Task: estimate the GGA-PBEsol result for Co3Pt2Cu3 (space group P4mm) (+3.6% shear strain between [001] and [110]).
Answer: magnetic moment per atom 0.72 μB/atom

Q: What does LDA give for rhombohedral Co$_4$NbTa (space group R$\bar{3}$m) (+1.5% biaxial strain in the (0001) plane)?
A: The magnetic moment per atom is 0.00 μB/atom.

Task: estimate the GGA-PBE result for cubic BiCaFeO$_6$Sr (space group F$\bar{4}$3m).
Answer: magnetic moment per atom 0.29 μB/atom

As measured, unstrained NaFeO2 (R-3m) has a saturation moment per atom of 1.25 μB (in a saturating field, pulsed-field magnetization to 25 T).
Task: estimate the AM05 result for monoclinic sodium ferrite (space group C2/m) (-2% biaxial strain in the (001) plane).
Answer: magnetic moment per atom 0.00 μB/atom

Q: What does r²SCAN give for D03 Fe3Ga (space group Fm-3m)?
A: The magnetic moment per atom is 1.91 μB/atom.

Q: What does r²SCAN give for tetragonal Cr$_3$Hg$_2$O$_8$ (space group P4bm)?
A: The magnetic moment per atom is 0.15 μB/atom.

Q: What does LDA give for Nb4MnC2S4 (space group P2/m)?
A: The magnetic moment per atom is 0.13 μB/atom.

Q: What does PW91 give for rhombohedral Co$_7$Mo$_3$Nb$_2$Ti (space group R3m)?
A: The magnetic moment per atom is 0.09 μB/atom.

Q: What does GGA-PBE give for cubic CoHfSi (space group F$\bar{4}$3m)?
A: The magnetic moment per atom is 0.27 μB/atom.

In experiments on Fe (Im-3m), the saturation moment per atom is 2.2 μB (bulk).
Q: What does GGA-PBE give for bcc Fe (space group Im-3m)?
A: The magnetic moment per atom is 2.20 μB/atom.

Task: estimate the GGA-PBE result for trigonal Ge$_6$PbV$_5$ (space group P3m1) (on the lattice of PbSi5Ge6) (remark: doubtful).
Answer: magnetic moment per atom 0.06 μB/atom

Q: What does LDA give for tetragonal IrO$_6$PdSr$_2$ (space group I4/m) (on the lattice of Sr2IrNiO6)?
A: The magnetic moment per atom is 0.00 μB/atom.

Q: What does GGA-PBE give for rhombohedral CoTe$_2$Zn (space group R3m)?
A: The magnetic moment per atom is 0.48 μB/atom.

Q: What does GGA-PBE give for FeCo2CSn (space group P4/mmm) (remark: doubtful)?
A: The magnetic moment per atom is 0.48 μB/atom.

Q: What does GGA-PBE give for VNbO4 (space group Cmmm) (+1% biaxial strain in the (100) plane, other dimensions held)?
A: The magnetic moment per atom is 0.32 μB/atom.

Task: estimate the PBE+U result for tetragonal GaGdSn$_2$ (space group I$\bar{4}$2d).
Answer: magnetic moment per atom 0.00 μB/atom

In the lab, unstrained Co0.5Mn0.5B (alloy, Pnma) shows a saturation moment per atom of 0.4245 μB (VSM).
Task: estimate the GGA-PBEsol result for orthorhombic B$_2$CoMn (space group Pmn2$_1$) (+0.5% uniaxial strain along [100]).
Answer: magnetic moment per atom 0.47 μB/atom

Q: What does GGA-PBE give for trigonal MoTe$_8$V$_2$W (space group P3m1) (-1% biaxial strain in the (0001) plane)?
A: The magnetic moment per atom is 0.16 μB/atom.

Q: What does vdW-DF2 give for monoclinic Ca$_2$HfO$_6$Ru (space group C2/m) (on the lattice of Sr2HfRuO6)?
A: The magnetic moment per atom is 0.20 μB/atom.

Task: estimate the r²SCAN result for trigonal Mn$_3$NaO$_8$Y (space group P3m1).
Answer: magnetic moment per atom 0.69 μB/atom

Task: estimate the GGA-PBE result for cubic FeMg$_3$Pt$_2$ (space group Fd$\bar{3}$m).
Answer: magnetic moment per atom 0.51 μB/atom

Q: What does revTPSS give for rhombohedral FeO$_3$Sb (space group R3c) (+1% biaxial strain in the (0001) plane)?
A: The magnetic moment per atom is 0.00 μB/atom.

Q: What does PBE+U give for monoclinic CoLiNaO$_2$ (space group P2$_1$/c)?
A: The magnetic moment per atom is 0.00 μB/atom.

Task: estimate the GGA-PBE result for Y3Fe6Si2 (space group Im-3m).
Answer: magnetic moment per atom 0.90 μB/atom

Q: What does PBE+U give for monoclinic Al$_6$B$_4$Co$_2$O$_{17}$ (space group Cm)?
A: The magnetic moment per atom is 0.00 μB/atom.

Task: estimate the r²SCAN result for cubic AlCo$_2$Mo (space group Fm$\bar{3}$m) (-3% uniaxial strain along [001]).
Answer: magnetic moment per atom 0.74 μB/atom

Task: estimate the GGA-PBE result for rhombohedral AlLa$_2$MnO$_6$ (space group R$\bar{3}$).
Answer: magnetic moment per atom 0.40 μB/atom

Q: What does GGA-PBE give for hexagonal MoTe$_4$V (space group P$\bar{6}$m2)?
A: The magnetic moment per atom is 0.16 μB/atom.

Task: estimate the RPBE result for Mn3AuZn2 (space group Cmmm).
Answer: magnetic moment per atom 1.66 μB/atom

Q: What does GGA-PBE give for hexagonal lithium iron(III) oxide (space group P6$_3$mc) (+0.75% biaxial strain in the (0001) plane) (remark: not the ground state)?
A: The magnetic moment per atom is 1.19 μB/atom.

Task: estimate the GGA-PBE result for NaFe4Sb12 (space group Im-3).
Answer: magnetic moment per atom 0.18 μB/atom

Task: estimate the GGA-PBE result for FeCoNi6 (space group P4/mmm).
Answer: magnetic moment per atom 1.05 μB/atom